AlGa3N4 in Cm
functional: PET-OMat-S (machine-learned potential)
atomic volume: 11.5 Å³/atom

rutile-type zirconium dioxide
functional: r²SCAN
atomic volume: 12.9 Å³/atom
measured: ZrO2 (P21/c): volume 11.88 Å³/atom (diffraction)

CuTi in P4/mmm, no. 123
functional: PBE
remark: doubtful: it relaxed to a cell whose proportions differ from the given one's by over 8%
atomic volume: 14.4 Å³/atom
measured: volume 14.08 Å³/atom (diffraction)

GaB3Sb2P2 in Cmm2, no. 35
functional: MACE-MPA-0 (machine-learned potential)
remark: doubtful: it relaxed to a cell whose proportions differ from the given one's by over 8%
atomic volume: 16.8 Å³/atom

Al2In3As4Sb in Cm, no. 8
functional: PBEsol
atomic volume: 27.1 Å³/atom

MgZnSn2O6 in R3
functional: rigid-ion Morse (force field)
atomic volume: 11.3 Å³/atom

Rb8SeS3 in Pm-3m, no. 221
functional: PET-MAD-S 1.6+D3(BJ) (machine-learned potential)
atomic volume: 39.0 Å³/atom

NbTiN2 in P4/mmm, no. 123
functional: PET-OMat-S (machine-learned potential)
atomic volume: 10.4 Å³/atom

Zn5SSe4 in R3m
functional: PET-OMat-S (machine-learned potential)
atomic volume: 22.9 Å³/atom

Sc5YN6 in C2/m, no. 12
functional: PET-MAD-S 1.6 (machine-learned potential)
atomic volume: 11.9 Å³/atom

AuLiAsCl in Pmmn, no. 59
functional: PBEsol
atomic volume: 19.7 Å³/atom

C16 CuAl2
functional: EAM (force field)
atomic volume: 14.7 Å³/atom
measured: volume 14.96 Å³/atom (diffraction)

IrRuGeSi in P4mm, no. 99
functional: SevenNet-0 (machine-learned potential)
remark: doubtful: it relaxed to a cell whose proportions differ from the given one's by over 8%
atomic volume: 14.4 Å³/atom

perovskite potassium magnesium trifluoride in Pm-3m, no. 221
functional: PBEsol
atomic volume: 12.7 Å³/atom
measured: volume 12.67 Å³/atom (diffraction)

L10 AuPd in P4/mmm, no. 123
functional: r²SCAN
atomic volume: 16.2 Å³/atom

tetragonal tungsten(VI) oxide in P4/nmm, no. 129
functional: SevenNet-0 (machine-learned potential)
atomic volume: 14.5 Å³/atom
measured: volume 13.83 Å³/atom (diffraction)